First-principles data

r2SCAN+rVV10 predicts that trigonal KNaTeBr6 (space group P312, #149) has a volume per atom of 34.9 Å^3/atom. r2SCAN+rVV10 predicts that PdCr2Te6 (space group P-31m) has a volume per atom of 25.7 Å^3/atom. r2SCAN+U gives triclinic BaSr3Co4O12 (space group P1, #1) a volume per atom of 12.5 Å^3/atom. r²SCAN gives Sc2Rh5AlB2 (space group P4/mbm) a volume per atom of 13.1 Å^3/atom. r²SCAN gives rhombohedral LaRuPd2Al4 (space group R-3m, #166) a volume per atom of 17.9 Å^3/atom. r2SCAN+U predicts that rhombohedral KMnP3O9 (space group R3, #146) has a volume per atom of 15.7 Å^3/atom. r²SCAN gives Na4Sn4(C2O4)3F6 (space group P-1) a volume per atom of 13.8 Å^3/atom. Measurements on Na4Sn4(C2O4)3F6 (P-1) find a volume of 14.02 Å³/atom (302 K, diffraction). r²SCAN predicts that rhombohedral Pd3AuSn2Sb6 (space group R-3, #148) has a volume per atom of 23.7 Å^3/atom.